Cs2O [R-3m] by HSE06@PBE -> computed smallest direct gap 2.329 eV; vs expt.: smallest direct gap 2.2 eV (powder, 4.2 K, optical absorption)